rocksalt CaO / PBEsol / maximum zone-centre vibrational frequency of the computational cell: 385.8 cm^-1
thortveitite-type Sc2Si2O7, (110) surface, t_film = 15.2 Å / LDA / calculated smallest direct gap: 4.095 eV
cubic SnTe / PBEsol (remark: doubtful) / VRH shear modulus G: 31.79 GPa / modulus of elasticity (Hill average): 78.11 GPa / C11: 140.5 GPa / C12: 1.75 GPa / C44: 17.70 GPa / Hill-averaged Poisson ratio: 0.229; vs experiment: shear modulus = 20.8 GPa (isotropic average of measured elastic constants), Young's modulus = 51.2 GPa (ultrasonic pulse echo), C11 = 112.5 GPa (298 K), C12 = 7.5 GPa (298 K), C44 = 11.72 GPa (298 K), Poisson's ratio = 0.3 (ultrasonic pulse echo)
Ga4Al4P5As3 (space group P1), neutral Ga vacancy (site 1 of 4), 32-atom cell / PBE / average outward displacement of the defect's nearest neighbors: -0.136 Å / displacement d_max of the most displaced host atom: 0.273 Å